Calculated properties

## FeNiB<sub>2</sub> (P2<sub>1</sub>/m), uniaxial strain ε = +1.5% along [100]
MACE-MPA-0 (machine-learned potential) results
V/N: 8 Å³ per atom

## B1 lead monoselenide
r²SCAN+rVV10 results
V/N: 29 Å³ per atom
measured: volume = 28.67 Å³/atom (298 K, diffraction)

## In<sub>3</sub>GaTeSe<sub>3</sub> (P3m1), biaxially strained by +1.2% in the (0001) plane
PBE+D3(BJ) results
V/N: 30 Å³ per atom

## MgZn<sub>3</sub>SnO<sub>6</sub> (R3m)
PBE results
V/N: 12 Å³ per atom